Simulation summary

| Crystal | Space group | System | Method | Remark | Result | measured |
|---|---|---|---|---|---|---|
| rhombohedral InGaMgO4 | R3m | neutral V_{Mg} defect, 28-atom simulation cell | r2SCAN | - | average outward breathing displacement of the defect's nearest neighbours 0.151 Å; largest displacement of a host atom 0.182 Å | - |
| monoclinic Rb3NaLi4O4 | Pm | - | SevenNet-0 (machine-learned potential) | doubtful: the cell and its end members may not have kept one structure | formation energy referenced to the Pnma phases of RbLiO and NaLiO 29.20 meV/atom | - |
| monoclinic WMo3 | C2/m | - | EAM (force field) | - | compression modulus 295 GPa | - |
| trigonal Pb2SSe(11-20) surface | P3m1 | 5.0 Å thick | PBEsol | - | E_surf 0.19 J m⁻² | - |
| cubic lithium fluoride | Fm-3m | - | PBE+D3(BJ) | - | cell volume per atom 8.1 Å³ per atom | volume 8.17 Å³/atom (diffraction) |
| diamond cubic elemental silicon(111) surface | - | 9.5 Å slab, dangling bonds saturated with H | PBE | - | IP 4.84 eV | - |
| hexagonal Ta3WN4 | P-6m2 | - | LDA | - | density of states within about 0.4 eV of the Fermi energy 0.255 states/eV per atom | - |
| trigonal Na6S5O | P3 | Li_{Na} defect (9-fold site), 1/18 substitution | PBEsol | - | lattice constant a 7.433 Å; lattice parameter c 5.291 Å; ⟨d_NN⟩ at the dopant site 1.920 Å; lattice volume change on a per-atom basis -1.248 % | - |
| Hf4ZrSe10 | C2/m | sheet, 1 layer | LDA | - | conduction band minimum below the vacuum level 5.29 eV | - |
| L-antimony(III) oxide fluoride | - | Se_{F} defect, 1/8 substitution | HSE06@PBE | - | calculated largest spacing between adjacent energy levels near the Fermi level 2.521 eV; calculated energy of the lowest unoccupied state relative to the highest occupied state 0.996 eV; net spin magnetization integrated over the cell 1 μ_B; highest spin magnetic moment among all atomic sites 0.275 μ_B | - |
| hexagonal HfZr3(11-20) surface | P-6m2 | 9.5 Å thick | r2SCAN | doubtful | density of states within about 0.2 eV of the Fermi energy 0.675 states/eV per atom | - |
| rhombohedral Mo4AlCrN6 | R3 | - | PBE | doubtful: it includes the strain energy of another functional's geometry | formation energy referenced to the R32 phases of Mo2CrN3 and Mo2AlN3 -7.038 meV/atom | - |
| monoclinic zirconium oxide | P2_1/c | - | PBE | - | mass density 5.668 g/cc; conventional-cell β 99.66 degrees; average distance between Zr and its 7 nearest neighbours 2.175 Å | density 5.73 g/cm³ (baddeleyite, single crystal, approximate, natural mineral) |
| tetragonal Fe2CoNi2 | I4mm | Al_{Fe} defect (next to 8 Fe and 4 Ni), 25% Al doping | PBEsol | doubtful | density of states within about 0.4 eV of the Fermi energy 1.167 states/eV per atom; spin polarisation near the Fermi level -44.72 %; net spin magnetization integrated over the cell 11.9 μ_B | - |
| rhombohedral GeTi2SnO8 | R3m | - | PBEsol | - | ΔE_f -2.25 eV per atom | - |
| BeNi | - | (110) film, about 11 Å thick, with Ga for the outermost Be | PBEsol | - | density of states within about 0.2 eV of the Fermi energy 0.372 states/eV per atom | - |
| wurtzite GaAs | P63mc | (11-20) surface, 4.0 Å film | vdW-DF-C09 | - | conduction band minimum below the vacuum level 3.64 eV | GaAs (F-43m): electron affinity 4.07 eV (300 K) |
| Mn2NH | R-3m | neutral N vacancy, 28-atom cell | HSEsol | - | net spin magnetization integrated over the cell 45.36 μ_B; highest spin magnetic moment among all atomic sites 3.028 μ_B | - |
| CsFeS2 | Imm2 | P substituting for S (6-fold site), 1 in 16 | PBE | - | substitution energy E_sub 1.61 eV | - |
| Al5PAs3Sb | Cm | (010) surface, 6.1 Å film | LDA | doubtful: it includes the strain energy of another functional's geometry | E_surf 0.94 J m⁻² | - |
| rhombohedral elemental antimony | - | - | LDA | - | cell volume per atom 29.7 Å³ per atom | volume 29.96 Å³/atom (4 K, diffraction) |
| hexagonal HfTiN2 | P-6m2 | neutral V_{N} defect, 36-atom cell, chemical potentials of the pure elements | PBEsol | - | formation energy 3.35 eV | - |
| Pt5NiGe3Si | Amm2 | - | MACE-MPA-0 (machine-learned potential) | - | cell volume per atom 15.7 Å³ per atom | - |
| pyrochroite H2MnO2 | P-3m1 | two-dimensional (2D) nanosheet, number of layers: 2 | LDA+U | not the ground state | cleaving energy 0.92 J m⁻² | - |
| triclinic Ge2AlSi13 | P1 | far configuration | RPBE | - | calculated largest spacing between adjacent energy levels near the Fermi level 0.546 eV; calculated energy of the lowest unoccupied state relative to the highest occupied state 0.000 eV | - |
| tetragonal MgHgS2 | P-4m2 | - | PBEsol | doubtful | direction-averaged optical dielectric constant 6.441; static refractive index n(0) averaged over directions 2.538 | - |
| BeGa2O4 | P21/m | - | LDA | - | cell volume per atom 11.0 Å³ per atom | - |
| monoclinic Li2ScAg2 | C2/m | - | PBE | doubtful: it includes the strain energy of another functional's geometry | ΔE_f -0.16 eV per atom | - |
| trigonal Mo4S5Se3 | P3m1 | W_{Mo} defect (site 1 of 4), 1/12 substitution | PBE+D3(BJ) | - | lattice constant a 3.196 Å; lattice parameter c 24.65 Å; average distance from the dopant site to its 6 nearest neighbors 2.463 Å; lattice volume change on a per-atom basis 0.070 % | - |
| PdNiSi2 | - | thin film exposing the (010) face, thickness ≈ 12 Å, indices referred to the ordered cell | PBEsol | - | calculated band gap 0.00 eV | - |
| trigonal TiPdGe | P31m | - | PBE | - | density of states within about 0.4 eV of the Fermi energy 0.632 states/eV per atom | - |
| cubic NbRu2Al | Fm-3m | - | SCAN | - | density of states within about 0.4 eV of the Fermi energy 0.055 states/eV per atom | - |